Simulation summary

B2 Ta1 [Pmmn, no. 59] by TM => E_f -0.34 eV per atom [measured: B2 Ta1 (P6/mmm): formation enthalpy -189 kJ/mol, or -0.652 eV per atom (at 298 K, by fluorine bomb calorimetry)]
RuAl3 [Pm-3n] by PBEsol => V/N 14.4 Å3/atom
Cs1 Ir1 Se2 [R3m, no. 160] by PBEsol (remark: doubtful) => relative permittivity εr (electronic contribution, averaged over directions) 10.83, orientationally averaged refractive index in the long-wavelength limit 3.291
Ag1 In2 La1 Zn1 [I4mm, no. 107] by SevenNet-0 (machine-learned potential) => C44 14.83 GPa, Poisson's ratio νH in the Hill approximation 0.391, longitudinal wave speed cL in a polycrystal 3.203 km s⁻¹, polycrystalline shear wave velocity 1.357 km s⁻¹, Debye temperature from elastic constants 158.1 K
FePt2Ni [P4/mmm], -0.5% biaxial strain in the (001) plane by HSE03 => D(E) averaged from about 0.2 eV below to about 0.2 eV above EF 0.318 states/eV per atom, DOS spin polarization near EF -43.28 %, largest local spin magnetic moment μ_spin 3.736 Bohr magnetons, E_strain 0.680 meV per atom, mean biaxial stress (tension positive) -1.597 GPa
N1 Ta1 Ti3 [Pm-3m, no. 221] by LDA => V/N 13.7 Å3/atom
NbPd2Al [P4/mmm], at 8 GPa by r2SCAN+SOC => theoretical bandgap energy 0.00 eV
Al3 Pd2 Pt1 [P4/mmm, no. 123] by HSE06 => theoretical bandgap energy 0.00 eV
LuHAt2 [P63/mmc], at 2 GPa by rVV10 => V/N 26.2 Å3/atom
Au1 Bi1 Ge1 [P3m1, no. 156] by PBEsol => V/N 23.3 Å3/atom
Al3 Cd3 O2 S1 Sb3 [Cm, no. 8] by HSE06 => V/N 24.0 Å3/atom
O3 Si1 Zn1 [R3c, no. 161] by r2SCAN+D3(BJ)-ATM => me* 0.35 m_e